DFT results

ZrAl2Si [I4/mmm], (100) surface, 7.7 Å film; DFT (r2SCAN); mean distance to the nearest neighbour 2.695 Å; distance between the film's outermost nuclei 5.827 Å; shortest distance between two atoms 2.622 Å
V3W [P4/mmm], neutral V-on-W antisite, 32-atom cell, W-rich; MS0 (remark: doubtful: it includes the strain energy of another functional's geometry); formation energy 0.38 eV
K2PbZrTe4 [#10], neutral V_Pb center, 32-atom supercell; OFR2; calculated widest gap near the Fermi level 0.604 eV; calculated gap between filled and empty levels 0.000 eV
LaYPd2 [#123], neutral Pd_Y center, 32-atom supercell; DFT (r2SCAN); density of states within about 0.4 eV of the Fermi level 0.638 states/eV per atom
Ti2CSb [#194], (10-10) face, 11.1 Å thick layer; DFT (PBEsol) (remark: doubtful: the cell isn't fully relaxed); work function 3.39 eV
LiAgAl2Sn2Se8 [#44]; SevenNet-0 (machine-learned potential); bulk modulus 50 GPa
Pb4CdTeSSe3 [#6]; GAM; hole mass (harmonic mean over directions) 0.282 m_e
Sc4CBi2 [#139]; DFT (PBEsol) (remark: doubtful: it relaxed to a cell whose proportions differ from the given one's by over 8%); density of states within about 0.4 eV of the Fermi level 0.732 states/eV per atom
Hf5RhSb2 [#140], (100) face, 10.9 Å thick layer; r²SCAN+D3(BJ); density of states within about 0.2 eV of the Fermi level 0.901 states/eV per atom
SrMg2N2 [#99], neutral V_Sr center, 30-atom supercell; PBEsol+D3; net spin moment of the cell 2 μB; largest spin moment on one atom 0.388 μB
Tl2Se5, (010)-oriented film, film thickness ~12 Å; DFT (PBEsol); electron affinity 4.53 eV
ordered MoS0.5Te1.5 [#12], ultrathin sheet, 3-layer slab; HISS+SOC (remark: doubtful); electron affinity 4.30 eV
TiVGe [#139], (001) face, 20.8 Å thick layer; optB88-vdW (remark: doubtful: it includes the strain energy of another functional's geometry); surface energy 1.80 J/m²
Pb2CdS3 [#164], neutral Cd_Pb center, pure-element reservoirs, 24-atom supercell; vdW-DF-cx (remark: doubtful: it includes the strain energy of another functional's geometry); formation energy 0.32 eV
In6N4PAs [#156], neutral P_In center (site 2 of 6), 36-atom supercell; DFT (r2SCAN); mean outward shift of the defect site's first shell of neighbours -0.636 Å; largest shift of a host atom 0.829 Å
Ag2HgGeS3Te [#8]; r²SCAN+D3(BJ); volume 24.4 Å³ per atom
SnGe2 [Imma], (100) surface, 8.4 Å film, hydrogen-capped; DFT (PBEsol); calculated band gap 0.65 eV
alpha-quartz GeO2 [#154]; DFT (r2SCAN); volume 13.6 Å³ per atom [lab value: volume 13.53 Å³/atom (diffraction)]
β-HgS [F-43m], Ge substituting for Hg, 1 in 16; DFT (r2SCAN); calculated widest gap near the Fermi level 0.430 eV; calculated gap between filled and empty levels 0.430 eV [lab value: HgS (F-43m): optical gap 0.54 eV (film, absorption edge from transmission and reflection)]
Ba8AuAg3 [#166], neutral V_Ba center (next to 2 Ag and 1 Au), pure-element reservoirs, 24-atom supercell; SevenNet-l3i5 (machine-learned potential); formation energy 1.13 eV
MnNi5Zn6 [Immm]; DFT (PBEsol); calculated band gap 0.00 eV
TaW4Mo [P21/m], (001) surface, 15.5 Å film; DFT (PBEsol); surface energy 3.50 J/m²
Y3Zn2Al3 [#63]; hybrid DFT (HSE06); density of states within about 0.4 eV of the Fermi level 0.537 states/eV per atom
Ti2Pt3Zn [C2/m], (100) surface, 12.3 Å film; MACE-MPA-0 (machine-learned potential); surface energy 1.67 J/m²
ordered Cs1.5K0.5TeCl4I2 [#115]; DFT (PBEsol); onset of strong absorption (10 per μm) 2.101 eV; reflectance at 589 nm 30.08 %; refractive index at 589 nm 3.353; extinction coefficient at 589 nm 0.483; refractive index at 193 nm 2.221; extinction coefficient at 193 nm 0.597
ordered Mg0.5Zn0.5S [#122], neutral V_Zn center, 32-atom supercell; hybrid DFT (HSE06); calculated widest gap near the Fermi level 2.810 eV; calculated gap between filled and empty levels 0.000 eV; net spin moment of the cell 2 μB; largest spin moment on one atom 0.293 μB
RbBS3 [#14]; hybrid DFT (HSE06); calculated smallest direct gap 3.575 eV
Ti2WB2, (100)-oriented film, ≈9-Å-thick layer with the outermost Ti substituted by Sc, indices in the ordered crystal's lattice basis; optB86b-vdW; density of states within about 0.2 eV of the Fermi level 0.635 states/eV per atom
YbSn3 [#221]; r²SCAN+D3(BJ) (remark: doubtful: it includes the strain energy of another functional's geometry); formation energy -0.47 eV per atom [lab value: formation enthalpy -45.86 kcal/mol (AuCu3 type, 298 K, DTA)]
KScSeTe [#160], (11-20) face, 6.1 Å thick layer; DFT (PBEsol); electron affinity 3.32 eV
LaCu2Zn4 [#139]; r²SCAN+D3(BJ)+SOC; density of states within about 0.2 eV of the Fermi level 0.274 states/eV per atom
Hg2Zn4STe5 [Cm], neutral Zn vacancy (site 4 of 4), 36-atom cell; hybrid DFT (HSE06); calculated widest gap near the Fermi level 1.155 eV; calculated gap between filled and empty levels 0.000 eV